DFT results

Task: estimate the PET-OMAD-S (machine-learned potential) result for MoAlN2 (space group P4/mmm).
Answer: mean atomic volume 9.3 Å^3/atom

Task: estimate the revTPSS result for InGa3Se2S2 (space group P3m1).
Answer: hole effective mass (harmonic mean over directions) 0.314 mₑ

Q: What does GW (G0W0 from PBE) give for InAlN2 (space group P3m1) (uniaxial strain ∥ [0001]: +3%)?
A: The calculated electronic band gap is 1.03 eV.
Experiment gives Al0.5In0.5N (alloy, wurtzite, P63mc) an optical gap of 2.56 eV (film, sputtered on sapphire, degenerate n-type 10^20-10^21 cm-3, Burstein-Moss shifted).

Task: estimate the DFT (PBE) result for BaAlSiH (space group P3m1) (ε_biax = +0.5% in the (0001) plane) (remark: without LO-TO splitting).
Answer: highest-frequency Γ mode without LO–TO splitting 1244 cm⁻¹

Q: What does DFT (PBE) give for Bi2FeAlO6 (space group R3) (+0.75% biaxial strain in the (0001) plane) (remark: doubtful)?
A: The hole effective mass (harmonic mean over directions) is 5.518 mₑ.

Task: estimate the HSE06@PBE result for 3R-MoS2 (ε_biax = -3% in the (0001) plane).
Answer: calculated min. direct gap 2.709 eV

Q: What does PET-MAD-S 1.6 (machine-learned potential) give for Zn2Hg3SeTe4 (space group Imm2) (remark: without LO-TO splitting)?
A: The highest-frequency Γ mode without LO–TO splitting is 183 cm⁻¹.

Q: What does DFT (PBEsol) give for ScTaP2 (space group P-3m1) (ε_biax = +1% in the (0001) plane)?
A: The calculated electronic band gap is 0.00 eV.

Q: What does DFT (PBEsol) give for CuSbC2O6 (space group R-3)?
A: The hole effective mass (harmonic mean over directions) is 2.474 mₑ.

Task: estimate the DFT (PBE) result for Ba2Hf2N3Cl3 (space group P-4m2).
Answer: mean atomic volume 21.4 Å^3/atom

Task: estimate the DFT (PBE) result for RhPt (space group R-3m) (+1.6% biaxial strain in the (0001) plane) (remark: doubtful).
Answer: strain energy 9.726 meV per atom

Q: What does DFT (PBEsol) give for CaMg2Sb2 (space group P-3m1) (+1.5% biaxial strain in the (0001) plane)?
A: The lattice strain Δd/d_0 of the (0001) planes is -1.005 %.

Q: What does PBE+SOC give for rock-salt ScN (space group Fm-3m)?
A: The mean atomic volume is 11.5 Å^3/atom.
Experimentally, it has a volume of 10.94 Å³/atom (diffraction).

Task: estimate the DFT-LDA result for Ag2ZnSnS4 (space group Pmn21) (remark: doubtful: it includes the strain energy of another functional's geometry).
Answer: energy relative to the I-4 phase 10.62 meV per atom

Q: What does GFN1-xTB (tight binding) give for NbMoS4 (space group P-6m2) (ε_biax = +1.5% in the (0001) plane)?
A: The mean atomic volume is 17.5 Å^3/atom.

Q: What does r2SCAN meta-GGA give for Hg2MgZn3Se6 (space group Cc) (remark: doubtful: it includes the strain energy of another functional's geometry)?
A: The ΔE_f is -0.75 eV atom⁻¹.